Computed values

compound & symmetry & functional & result & measured \\
\hline
tetragonal RhCd2 & P4/mmm & DFT-r2SCAN & theoretical band gap 0.0 eV & - \\
Bi3SI7 & P3m1 & r2SCAN+D4 & magnetic moment per atom 0.0 μB per atom & - \\
monoclinic Ba2Mg2SeS3 & C2/m & r2SCAN+rVV10 & magnetic moment per atom 0.0 μB per atom & - \\
monoclinic PmTaO4 & C2/c & DFT-r2SCAN & enthalpy of formation -3.5 eV per atom & - \\
TaNb4Sb2Te2 & C2/m & r2SCAN+rVV10 & cell volume per atom 22 A^3/atom & - \\
moncheite (platinum ditelluride) & - & optB86b-vdW & enthalpy of formation -0.4 eV per atom & formation enthalpy -81 kJ/mol (powder, 298.15 K, calorimetry) \\
tetragonal PaRuPd2 & P4/mmm & DFT-PBEsol & enthalpy of formation -0.7 eV per atom & - \\
CsGaSe2-mC16 & - & DFT-r2SCAN & r2SCAN high-frequency relative permittivity 4.18 & - \\